First-principles data

formula; space group; method; remark; result; observed
HfZn2Ga5; C2/m; r²SCAN; -; "4p-projected electron count per Ga site in the occupied bands 2.3; band center ε_4p − EF of occupied Ga states -3.92 eV"; -
Ce2Rh3Si5; Ibam, no. 72; r²SCAN; metallic, and in good metals electrons carry most of the heat; "Pugh ratio (K/G) 1.96; P-wave velocity VP 5.71 km s⁻¹; shear wave velocity 3.14 km s⁻¹; average speed of sound 3.50 km s⁻¹; T_Debye 406 K; theoretical minimum κL 1.0 W/mK"; Debye temperature = 375 K (orthorhombic U2Co3Si5-type, calorimetric, low-temperature heat capacity)
CsInH; R-3m; r2SCAN+rVV10; -; density of electronic states at εF 0.020 per eV per atom; -
ordered HgTe0.75Se0.25; Pmn21, no. 31; r2SCAN+rVV10; -; density of electronic states at εF 0.005 per eV per atom; -